{"formula": "zinc-blende BP", "xc": "PET-OMAD-S (machine-learned potential)", "B_0 [GPa]": 160, "measured": "bulk modulus 174 GPa (zinc blende, powder, 300 K, XRD in diamond anvil cell)"}
{"formula": "SnLi2Na2O4", "sg": "C2/m", "case": "+3% uniaxial strain along [100]", "xc": "PBEsol", "strain energy per atom [meV atom⁻¹]": 3.509, "uniaxial normal stress (compression negative) [GPa]": 3.159}
{"formula": "TiHf3O8", "sg": "C2/m", "case": "-2.4% biaxial strain in the (001) plane, other dimensions held", "xc": "r2SCAN", "remark": "without LO-TO splitting", "highest-frequency Γ mode without LO–TO splitting [cm-1]": 856}
{"formula": "GaTi2N", "sg": "R-3m", "case": "at 10 GPa", "xc": "HSE06", "frequency of the lowest Γ-point optical mode (negative values denote imaginary frequencies) [cm-1]": 148.0}
{"formula": "SnMgTe2", "sg": "R-3m", "xc": "PBEsol", "B_0 [GPa]": 48}
{"formula": "AlZnScO4", "sg": "R3m", "case": "-1.2% uniaxial strain along [0001]", "xc": "r2SCAN", "average transverse strain [%]": 0.385}
{"formula": "Rh2LaB2C", "sg": "I4/mmm", "case": "on the lattice of LaRh2B2N", "xc": "PBEsol", "near-Fermi-level density of states (DOS, window half-width ≈ 0.2 eV) [states/eV per atom]": 0.363}
{"formula": "Cs6OTe2", "sg": "Fm-3m", "xc": "N12", "frequency of the lowest Γ-point optical mode (negative values denote imaginary frequencies) [cm-1]": 19.17, "average ε_∞": 4.546, "isotropically averaged refractive index n(λ → ∞)": 2.132, "optical anisotropy Δn (n_e − n_o)": 0.000}